Within r2SCAN+rVV10, cubic GaTi4Te8 in F-43m is found to have a density of 5.99 g/cm³.

Within r²SCAN, orthorhombic Ba3Ge5 in Cmcm is found to have a bulk modulus of 39 GPa.

Within r²SCAN, Sm3TaO7 in Cmcm is found to have an electron density of states mass of 5.9 m_e, an effective density of conduction states at 300 K of 3.6e+20 per cm³, a distance to the next conduction band of 0.01 eV, a hole mass of 1.8 m_e, a hole density of states mass of 2.2 m_e and an effective density of valence states at 300 K of 8.4e+19 per cm³.

Within r²SCAN, monoclinic Cs4RbAu2H in C2/m is found to have a mean Bader basin volume (Cs) of 52.7 Å³, a mean Bader basin volume (Rb) of 48.2 Å³, a mean Bader basin volume (Au) of 57.1 Å³ and a mean Bader basin volume (H) of 22.0 Å³.

tetragonal Y5IrSe4 in I4/mmm was studied in r²SCAN, where its plasma frequency equals 3.37 eV, its rms Fermi velocity equals 5.15 ×10⁵ m/s, its resistivity times mean free path equals 24.9 ×10⁻¹⁶ Ω m², its lowest plasma frequency equals 1.32 eV, its highest plasma frequency equals 4.02 eV and its resistivity times mean free path along best axis equals 18.0 ×10⁻¹⁶ Ω m².

Within r²SCAN, hexagonal Hf3NiAu2Zn3 in P-62m is found to have a states at Fermi level with spin-orbit coupling of 0.62 per eV per atom.

Within r2SCAN+rVV10, hexagonal BaTa3Se6 in P63/mcm is found to have an interband ε2 (0.5 eV) of 0.15, an interband ε2 (0.75 eV) of 0.00, an interband ε2 (1 eV) of 0.00, an interband ε2 (1.25 eV) of 0.00, an interband ε2 (1.5 eV) of 0.07 and an interband ε2 (2 eV) of 3.8.

cubic RhSn in P213 was studied in r²SCAN, where its reflectance (450 nm) equals 47 %, its reflectance (550 nm) equals 54 %, its reflectance (633 nm) equals 50 % and its reflectance (650 nm) equals 51 %.

Within r²SCAN, orthorhombic TiPt3Cu2 in Cmmm is found to have an interband ε2 (0.5 eV) of 25, an interband ε2 (0.75 eV) of 23, an interband ε2 (1 eV) of 39, an interband ε2 (1.25 eV) of 34, an interband ε2 (1.5 eV) of 34 and an interband ε2 (2 eV) of 29.

Within r²SCAN, trigonal MgCoIO6 in P312 is found to have an electrons per atom (filled shells, Co 3d) of 7.2, a band centre from the valence band top (filled shells, Co 3d) of -1.63 eV, an electrons per atom (filled shells, I 5p) of 1.4, a band centre from the valence band top (filled shells, I 5p) of -7.41 eV, an electrons per atom (filled shells, O 2p) of 5.0 and a band centre from the valence band top (filled shells, O 2p) of -3.78 eV.

Within r²SCAN, Ca6InSi2 in Immm is found to have an electrons per atom (filled shells, In 5s) of 1.6, a band centre from the Fermi level (filled shells, In 5s) of -4.92 eV, an electrons per atom (filled shells, In 5p) of 3.6, a band centre from the Fermi level (filled shells, In 5p) of -0.92 eV, an electrons per atom (filled shells, Si 3p) of 4.0 and a band centre from the Fermi level (filled shells, Si 3p) of -1.66 eV.

triclinic La4NiFe3O12 in P-1 was studied in r2SCAN+U, where its states at the Fermi level per eV per atom of its element (La 5d) equals 0.005, its states at the Fermi level per eV per atom of its element (La 4f) equals 0.003, its states at the Fermi level per eV per atom of its element (Ni 3d) equals 0.18, its states at the Fermi level per eV per atom of its element (Fe 3d) equals 0.063 and its states at the Fermi level per eV per atom of its element (O 2p) equals 0.075.

C10H8I2N2Zn in C2/c was studied in r2SCAN+rVV10, where its volume equals 13.8 Å³ per atom. Experimentally, it has a volume of 13.98 Å³/atom (100 K, diffraction).

Within r2SCAN with spin–orbit coupling, tetragonal Li2LaAlO4 in I-42m is found to have a valence spin splitting of 0.00 meV and a conduction spin splitting of 0.00 meV.

Within r2SCAN+rVV10 shifted to the HSE06 gap, monoclinic C14H10BrN3 in Cc is found to have a refractive index at long wavelengths of 1.98, an electronic permittivity of 3.91, a refractive index at 589 nm of 2.16, a birefringence at long wavelengths of 0.664, a birefringence at 589 nm of 0.893 and a Abbe number of 4.9.

tetragonal Mn2Ni9Ge in P4/mmm was studied in r²SCAN, where its states at the Fermi level per eV per atom of its element (Mn 3d) equals 0.19, its states at the Fermi level per eV per atom of its element (Ni 3d) equals 0.51, its states at the Fermi level per eV per atom of its element (Ge 4s) equals 0.043 and its states at the Fermi level per eV per atom of its element (Ge 4p) equals 0.22.

trigonal KMnOsO6 in P312 was studied in r²SCAN, where its field gradient Vzz (K) equals -1.39 ×10²¹ V/m², its field gradient's asymmetry (K) equals 0.06, its quadrupole coupling size (K) equals 2.02 MHz, its highest NQR line (K) equals 1.01 MHz, its field gradient Vzz (Mn) equals 0.51 ×10²¹ V/m² and its field gradient's asymmetry (Mn) equals 0.99.

Within r²SCAN, monoclinic LiSr2TcN4 in P21/m is found to have a bulk modulus of 82 GPa.

Within r²SCAN, orthorhombic TaW14Mo in Cmmm is found to have an absorption of a small sphere in water (400 to 700 nm) of 11 μm²/μm³ and an absorption of a small sphere in water (700 to 1350 nm) of 4.9 μm²/μm³.

Within r²SCAN, cubic YbHg in Pm-3m is found to have a plasma frequency of 4.72 eV, a rms Fermi velocity of 4.82 ×10⁵ m/s and a resistivity times mean free path of 12.1 ×10⁻¹⁶ Ω m².

tetragonal Sc4CoIn3 in P4/mmm was studied in r²SCAN, where its unscreened plasma energy of free electrons equals 3.76 eV, its least unscreened plasma energy over polarisations equals 2.47 eV, its lowest plasmon equals 13.06 eV, its sunlight absorbed by an opaque piece equals 47 %, its daylight through a 10 nm film equals 24 % and its width of hyperbolic range equals 0.00 eV.

Within r²SCAN, cubic KZn13 in Fm-3c is found to have a shear modulus of 61.7 GPa, a Young's modulus of 146 GPa, a Poisson ratio of 0.18, a density of 6.59 g/cm³, a hydrostatic bulk modulus of 77.1 GPa and a universal anisotropy index of 0.09.

Within r2SCAN+U, triclinic Li5V7O12 in P1 is found to have a magnetic moment of 0.00 μB per atom.

Ruddlesden–Popper Sr3V2O7 in I4/mmm was studied in r2SCAN+U, where its elastic constant (C11) equals 258 GPa, its elastic constant (C12) equals 66.6 GPa, its elastic constant (C13) equals 92.8 GPa, its elastic constant (C33) equals 281 GPa, its elastic constant (C44) equals 58.4 GPa and its elastic constant (C66) equals 98.5 GPa.

rhombohedral SrMn(BO3)2 in R-3 was studied in r2SCAN+U, where its hole mass (in the ab plane) equals 3.7 m_e.

rhombohedral RbZn2In2F7 in R32 was studied in r2SCAN with spin–orbit coupling, where its valence spin splitting equals 0.00 meV and its conduction spin splitting equals 0.00 meV.

Within r²SCAN, trigonal Hf2Ni4ZnAl in P-3m1 is found to have a volume of 14.1 Å³ per atom.

Cs3TlMg2Br8 in P-3m1 was studied in r2SCAN+rVV10, where its hole mass (in the ab plane) equals 2.8 m_e and its hole mass (along c) equals 5.0 m_e.

Within r2SCAN+U, triclinic SrCu(CO3)2 in P-1 is found to have a mean Bader charge (Sr) of 1.71 e, a mean Bader charge (Cu) of 1.33 e, a mean Bader charge (C) of 2.36 e and a mean Bader charge (O) of -1.29 e.

Within r2SCAN+U, trigonal NaScPuBr6 in P-31c is found to have a field gradient Vzz (Na) of -0.054 ×10²¹ V/m², a field gradient's asymmetry (Na) of 0.98, a quadrupole coupling size (Na) of 0.136 MHz, a highest NQR line (Na) of 0.078 MHz, a field gradient Vzz (Sc) of 1.53 ×10²¹ V/m² and a field gradient's asymmetry (Sc) of 0.50.

tetragonal EuScIn6 in P4/mmm was studied in r²SCAN, where its electrons per atom (filled shells, Eu 5d) equals 2.2, its band centre from the Fermi level (filled shells, Eu 5d) equals -2.59 eV, its electrons per atom (filled shells, Eu 4f) equals 6.8, its band centre from the Fermi level (filled shells, Eu 4f) equals -0.58 eV, its electrons per atom (filled shells, Sc 3d) equals 2.0 and its band centre from the Fermi level (filled shells, Sc 3d) equals -1.62 eV.

tetragonal V5Ni4Pt in P4/mmm was studied in r²SCAN, where its mean Bader charge (V) equals 0.88 e, its mean Bader charge (Ni) equals -0.84 e and its mean Bader charge (Pt) equals -1.03 e.